Compound; Symmetry; Case; Functional; Result; measured
stannite Cu2CdGeS4; -; -; PBEsol; "calculated widest gap near the Fermi level 0.375 eV; calculated gap between filled and empty levels 0.375 eV"; Cu2CdGeS4 (wurtz-stannite, Pmn21): band gap = 2.0 eV (300 K, average or recommended value)
(100)-oriented V3Ru4Ni surface; I4/mmm; 10.5 Å film; BEEF-vdW; work function 4.93 eV; -
(11-20)-oriented PdGaO2 surface; R-3m; 5.9 Å film; HSE06; ionization potential 5.28 eV; -
La2Rh2Bi; -; (100) film, about 8 Å thick (on the ordered crystal's own axes); mBEEF; density of states within about 0.2 eV of the Fermi level 0.386 states/eV per atom; -
3R beta-CuCNS; -; Ni_Cu, 1 in 8; HSE06; "calculated widest gap near the Fermi level 1.910 eV; calculated gap between filled and empty levels 0.000 eV; net spin moment of the cell 1 μB; largest spin moment on one atom 0.850 μB"; undoped CuCNS (beta, hexagonal (rhombohedral), R3m): band gap = 3.6 eV (powder, UV-visible absorption)
LaAuGa2; Cmcm; -; PBEsol; formation energy -0.72 eV/atom; -
Zr2Pt2Se7Te; P3m1; -; OFR2; density of states within about 0.4 eV of the Fermi level 0.216 states/eV per atom; -
Cu3Ga8Ge4; C2; -; r2SCAN; formation energy 0.07 eV/atom; -